Simulation summary

| formula | symmetry | case | method | remark | result | measured |
|---|---|---|---|---|---|---|
| rhombohedral graphite (carbon) | - | at 2 GPa | DFT (LDA) | - | volume 8 Å³/atom | C (R-3m) at ambient pressure: volume 8.74 Å³/atom (diffraction) |
| TaCo3Al2 | P4/mmm | - | MS2 | - | calculated band gap 0.0 eV | - |
| CoAl$_6$Ge$_2$ | P$\bar{6}$ | -4.5% strain along [11$\bar{2}$0], no Poisson relaxation | PBEsol+DMFT | - | calculated band gap 0.0 eV | - |
| Rb$_2$PdS$_2$ | Cmc2$_1$ | - | DFT-PBEsol | - | formation energy -0.9 eV/atom | - |
| Pd$_3$Sn | Fm$\bar{3}$m | at the lattice parameters of Ni$_3$Sn | PET-OMat-S (machine-learned potential) | - | elastic constant C11 450.7 GPa; elastic constant C12 480.9 GPa; elastic constant C44 221.9 GPa | - |
| lanthanum ferrite | Imma | - | hybrid DFT (HSE06) | doubtful: it includes the strain energy of another functional's geometry | formation energy -2.7 eV/atom | LaFeO3 (Pnma): formation enthalpy -1374 kJ/mol (298 K) |
| CeLi$_2$In | P4/mmm | - | hybrid DFT (HSE06) | - | calculated band gap 0.0 eV | - |
| RaCaScNbO$_6$ | F$\bar{4}$3m | - | DFT-PBEsol | - | calculated smallest direct gap 2.765 eV | - |